A substitutional vanadium impurity at the tantalum site (site 1 of 2) in CuTaO3 [C2/m] (25% V) was studied in M08-HX, where its calculated width of the largest electronic gap close to E_F equals 5.064 eV and its calculated energy separation between the highest filled and lowest empty states equals 5.064 eV. Experimentally, undoped CuTaO3 (R-3c) has a band gap of 2.23 eV (powder, diffuse reflectance).
Within r2SCAN+D3(BJ), a neutral Cl-on-Cu antisite in H4CuBO4Cl [P4/n] (44-atom cell) is found to have a calculated width of the largest electronic gap close to E_F of 1.946 eV.
Sr4P2ClBr [P2/m] was studied in HSE06, where its calculated width of the largest electronic gap close to E_F equals 2.293 eV and its calculated energy separation between the highest filled and lowest empty states equals 2.293 eV.
La substituting for Ca in Cs2Ca2PAs [P4mm] (1 in 8) was studied in r2SCAN+D4, where its calculated width of the largest electronic gap close to E_F equals 1.789 eV and its calculated energy separation between the highest filled and lowest empty states equals 0.000 eV.
Within CAM-B3LYP, NiO [R-3m] (remark: doubtful: the step to a band edge, which was taken from another method's bands, may not hold here) is found to have a calculated width of the largest electronic gap close to E_F of 7.520 eV and a calculated energy separation between the highest filled and lowest empty states of 7.520 eV. Measurements on it find a band gap of 4.0 eV (powder, O K-edge x-ray emission and absorption).
A substitutional aluminum impurity at the gallium site (next to 4 As) in In2GaAs2Sb [Pmm2] (1 in 4) was studied in HSE06, where its calculated width of the largest electronic gap close to E_F equals 0.319 eV and its calculated energy separation between the highest filled and lowest empty states equals 0.319 eV.
A substitutional bismuth impurity at the selenium site (next to 3 Mg and 1 Zn) in MgCd2ZnSe4 [P3m1] (1 in 16) was studied in HSE06 (remark: doubtful), where its calculated width of the largest electronic gap close to E_F equals 0.441 eV and its M_tot per cell equals 1 μ_B.
Within r2SCAN+rVV10, Cu substituting for V in Sr3V2O8 [R-3m] (1 in 4) (remark: doubtful: the cell's symmetry or starting geometry may have kept it from a lower structure) is found to have a calculated width of the largest electronic gap close to E_F of 2.480 eV and a calculated energy separation between the highest filled and lowest empty states of 0.000 eV. Experiment gives undoped Sr3V2O8 (R-3m) a band gap of 3.45 eV (powder, 295 K, UV-visible diffuse reflectance).
Within HSE06, a substitutional tellurium impurity at the iridium site in IrN2 [P2_1/c] (1 in 16) (remark: doubtful: a hybrid seldom loses a moment, so this one has probably kept a false state from its start) is found to have a calculated width of the largest electronic gap close to E_F of 0.703 eV, a calculated energy separation between the highest filled and lowest empty states of 0.000 eV, a M_tot per cell of 0.000 μ_B and a largest local magnetic moment (spin contribution) of 0.000 μ_B.
Within optB88-vdW, a substitutional gold impurity at the antimony site in SnSb2Te4 [R-3m] (1 in 8) is found to have a calculated width of the largest electronic gap close to E_F of 0.264 eV and a calculated energy separation between the highest filled and lowest empty states of 0.000 eV.
Within HSE06, a substitutional sulfur impurity at the oxygen site (site 1 of 2) in BaRh4O8 [R-3m] (1 in 16) is found to have a calculated width of the largest electronic gap close to E_F of 1.993 eV and a calculated energy separation between the highest filled and lowest empty states of 0.124 eV.
A neutral nitrogen-site vacancy (next to 1 Ge and 3 Si) in SnGe2Si3N8 [Imm2] (28-atom cell) was studied in HSE06, where its calculated width of the largest electronic gap close to E_F equals 0.969 eV and its calculated energy separation between the highest filled and lowest empty states equals 0.000 eV.
A neutral lanthanum antisite on the lithium site (site 2 of 3) in Li3LaAt6 [C2] (30-atom cell) was studied in LC-ωPBE (remark: doubtful), where its calculated width of the largest electronic gap close to E_F equals 4.609 eV and its calculated energy separation between the highest filled and lowest empty states equals 4.609 eV.
Sc2Zn2O5 [R3m] was studied in r2SCAN+rVV10, where its calculated width of the largest electronic gap close to E_F equals 3.014 eV and its calculated energy separation between the highest filled and lowest empty states equals 3.014 eV.
A substitutional lead impurity at the silver site in K2AgCuTe2 [P-6m2] (1 in 4) was studied in HSE06 (remark: doubtful: a missing or small moment may come from starting with too little spin, or none), where its calculated width of the largest electronic gap close to E_F equals 1.186 eV, its calculated energy separation between the highest filled and lowest empty states equals 0.000 eV, its M_tot per cell equals 0.250 μ_B and its largest local magnetic moment (spin contribution) equals 0.062 μ_B.
Within HSE06, Mg3Pb4S3Se4 [Cm] is found to have a calculated width of the largest electronic gap close to E_F of 0.785 eV and a calculated energy separation between the highest filled and lowest empty states of 0.785 eV.
Within LDA, Bi2OS2 [Cmme] is found to have a calculated width of the largest electronic gap close to E_F of 0.835 eV and a calculated energy separation between the highest filled and lowest empty states of 0.835 eV. In the lab, Bi2OS2 (P4/nmm) shows an optical gap of 0.99 eV (from a Tauc plot that assumes a direct transition, at an unstated temperature, by diffuse reflectance, on a powder).
MgZnS2 [P-4m2] was studied in HISS, where its calculated width of the largest electronic gap close to E_F equals 4.351 eV and its calculated energy separation between the highest filled and lowest empty states equals 4.351 eV.
Within HSE06+D3(BJ), HfPtS2Se2 [P3m1] is found to have a calculated width of the largest electronic gap close to E_F of 0.958 eV and a calculated energy separation between the highest filled and lowest empty states of 0.958 eV.
A substitutional germanium impurity at the aluminum site in normal spinel MgAl2O4 (1 in 16) was studied in PBEsol, where its calculated width of the largest electronic gap close to E_F equals 3.522 eV and its calculated energy separation between the highest filled and lowest empty states equals 0.000 eV.
triclinic La2W2O9 was studied in HSE12s, where its calculated width of the largest electronic gap close to E_F equals 4.884 eV and its calculated energy separation between the highest filled and lowest empty states equals 4.884 eV.
A neutral selenium-site vacancy (site 1 of 2) in Zn3SSeTe [Pm] (24-atom cell) was studied in AM05, where its calculated width of the largest electronic gap close to E_F equals 0.860 eV and its calculated energy separation between the highest filled and lowest empty states equals 0.860 eV.
A substitutional tin impurity at the silicon site in a sheet of SiTe2 (1 in 8) was studied in HSE06, where its calculated width of the largest electronic gap close to E_F equals 1.964 eV and its calculated energy separation between the highest filled and lowest empty states equals 1.964 eV.
Within PBEsol0, a neutral fluorine-site vacancy in CsVF3 [Pm-3m] (40-atom cell) is found to have a calculated width of the largest electronic gap close to E_F of 2.386 eV, a calculated energy separation between the highest filled and lowest empty states of 2.386 eV, a M_tot per cell of 1 μ_B and a largest local magnetic moment (spin contribution) of 2.827 μ_B.